Computed values

LiGaSSe, two-dimensional structure by r²SCAN+D3(BJ) (remark: doubtful: the cell's symmetry or starting geometry may have kept it from a lower structure) → density of states within about 0.2 eV of the Fermi level 1.335 states/eV per atom
TiNbCSi (R3m) by DFT (PBEsol) → volume 13.3 Å³/atom
cubic perovskite rubidium zinc fluoride (Pm3̄m) by DFT (PBE) → calculated smallest direct gap 4.805 eV
BaCaF₄ (R3̄m), +1.5% biaxial strain in the (11-20) plane, other dimensions held by DFT (PBEsol) → mean electron effective mass 0.50 m_e
Ga₂Al₃As₄Sb (R3m), +2.4% biaxial strain in the (10-10) plane by GFN1-xTB (tight binding) → volume 24.0 Å³/atom
Na₃MnCPO₇ (P2₁/m), +1% uniaxial strain along [001] by MACE-MPA-0 (machine-learned potential) → energy relative to the unstrained cell 0.330 meV/atom, uniaxial stress, positive in tension 0.855 GPa
silicon dioxide (I4̄) by non-SCC DFTB (tight binding) (remark: doubtful) → volume 14.9 Å³/atom; vs lab value: SiO2 (P3121): volume = 12.58 Å³/atom (diffraction)
HfZr₃O₈ (Amm2), +1% biaxial strain in the (010) plane, other dimensions held by rSCAN → calculated band gap 4.63 eV